Simulation summary

| Crystal | Symmetry | System | experiment | Theory | Remark | Result |
|---|---|---|---|---|---|---|
| CoPdZrO6 | P-1 | - | - | r²SCAN+U | - | ρ_calc 5.62 g cm⁻³; energy above the lowest-energy combination of other phases 94 meV per atom |
| TiCo2Be | P4/mmm | - | - | r²SCAN | - | G-modulus 100 GPa; Young's modulus E 250 GPa |
| corundum-type divanadium trioxide | - | - | shear modulus = 81.2 GPa (α-Al2O3 type (trigonal), single crystal, 298 K, Hill average, ultrasonic pulse) | r²SCAN | - | G-modulus 92 GPa; Young's modulus E 239 GPa |
| chromium antimonate (CrSbO₄) | No. 109 | - | - | r²SCAN+U | - | maximum altermagnetic spin splitting 0.40 eV; mean altermagnetic spin-splitting energy ⟨ΔE⟩ 0.073 eV; stabilization energy of the best altermagnetic state over the best non-altermagnetic state 0.0 meV per magnetic atom |
| vanadium(II) iodide (VI₂) | No. 58 | - | - | r²SCAN+U+rVV10 | not an altermagnet | transport spin polarization for the optimal current direction 0.00 %; maximum altermagnetic spin splitting 0.00 eV; mean altermagnetic spin-splitting energy ⟨ΔE⟩ 0.000 eV |
| NiTh₄N₄ | No. 139 | - | - | derived from the RPA on the volume (on r²SCAN's orbitals) | - | RPA partial density of Th 10.28 g cm⁻³ |
| MnCoGa₂ | No. 123 | - | MnCoGa2 (Fm-3m): volume = 12.47 Å³/atom (diffraction) | r²SCAN | - | atomic volume 13.1 Å3/atom |
| cadmium diarsenide (CdAs₂) | No. 98 | - | formation enthalpy = -23.4 kJ/mol, or -0.08084 eV/atom (emf of a molten-salt cell) | HSE06 | - | formation energy per atom -0.13 eV/atom |
| Zr₄Sb₂O₁₃ | No. 9 | no spin | - | r²SCAN | - | formation energy per atom -2.86 eV/atom |
| SrLa3SbSe4 | P21/m | - | - | r²SCAN | - | ρ_calc 5.66 g cm⁻³; energy above the lowest-energy combination of other phases 48 meV per atom; density of states at the Fermi energy 0.05 per eV per atom |
| Ta₃Si | No. 62 | no spin | - | r²SCAN+rVV10 | - | atomic volume 16.6 Å3/atom |
| (112) MnFe₂Pd surface | No. 71 | - | - | r²SCAN | - | E_surf 1.85 J/m² |
| Cu₂NiWS₅ | No. 11 | - | - | r²SCAN+rVV10 | - | formation energy per atom -0.51 eV/atom |
| CaMnBeP₂ | No. 129 | - | - | HSE06 | - | calculated lowest direct bandgap 1.23 eV |
| Ba₂SmOsO₆ | No. 225 | - | - | r²SCAN | - | transport spin polarization for the optimal current direction 0.00 %; maximum altermagnetic spin splitting 0.00 eV; mean altermagnetic spin-splitting energy ⟨ΔE⟩ 0.000 eV |
| Sc2TeO6 | P42/mnm | no spin | - | r²SCAN+rVV10 | - | atomic volume 11.7 Å3/atom |
| Li2Sr2O3 | I4/mmm | - | - | r²SCAN | - | bulk modulus B0 69 GPa |
| Cu₉Si₁₂CO₃₂F₆ | No. 2 | - | - | r²SCAN+U+rVV10 | - | ρ_calc 3.64 g cm⁻³; energy above the lowest-energy combination of other phases 13 meV per atom |
| Na₂Mg₆(CO₃)₇ | No. 147 | - | - | HSE06 | - | magnetization M 0.00 Bohr magnetons per atom |
| In4C4PH12F13 | R3m | - | - | r²SCAN | - | ρ_calc 3.58 g cm⁻³; energy above the lowest-energy combination of other phases 88 meV per atom; E_coh per atom 3.88 eV/atom |
| Co₂RuO₄ | No. 74 | - | - | r²SCAN+U | - | largest site-resolved magnetic moment 2.56 Bohr magnetons; μ0M 0.00 T; magnetic energy difference ΔE = E_other − EFM (lowest-energy other order) -49 meV per magnetic atom |
| MnGaSi | No. 123 | no spin | - | r²SCAN | - | atomic volume 13.3 Å3/atom |
| Ni₄PtCu | No. 38 | - | - | r²SCAN | - | formation energy per atom -0.03 eV/atom |
| SmBiMoO₅ | No. 123 | - | - | r²SCAN+rVV10 | 4f moments left out | magnetization M 0.00 Bohr magnetons per atom |
| BaMn₄F₁₁ | No. 4 | - | - | r²SCAN | - | bulk modulus B0 64 GPa |
| Lu3O4 | P21/c | - | - | r²SCAN | - | formation energy per atom -3.61 eV/atom |
| V₉TlSn₂ | No. 165 | double counting: fixed, bands: pbesol, kelvin: 600 | - | PBEsol+DMFT at 600 K with a fixed double counting, paramagnetic | - | paramagnetic DMFT band gap 0.0 eV; mass enhancement m*/m from DFT+DMFT 1.53; DMFT-calculated electronic heat capacity coefficient per f.u. 75.4 mJ/(mol K²); largest screened local moment along one axis from paramagnetic DMFT 0.58 Bohr magnetons; largest single-axis instantaneous local moment from dynamical mean-field theory 2.04 Bohr magnetons |
| MnVF₅ | No. 15 | - | - | r²SCAN+U | - | largest site-resolved magnetic moment 4.16 Bohr magnetons; μ0M 0.00 T; magnetic energy difference ΔE = E_other − EFM (lowest-energy other order) -5.9 meV per magnetic atom |
| CrRu₂Rh₂ | No. 139 | - | - | r²SCAN | - | bulk modulus B0 251 GPa |
| Sr₂ZnO₂(SeO₄) | No. 29 | - | - | r²SCAN | - | magnetization M 0.00 Bohr magnetons per atom |
| Bi₂CoGaO₆ | No. 14 | no spin | - | r²SCAN+U+rVV10 | - | atomic volume 11.2 Å3/atom |
| CaHg₂As₂ | No. 164 | start: HSE06 | - | G0W0@HSE06 with spin-orbit coupling | - | G₀W₀ margin of the topological class 0.17 eV; signed inversion gap at the G0W0 level (negative when bands are inverted) -0.17 eV; lasting inversion energy from one-shot GW 0.00 eV |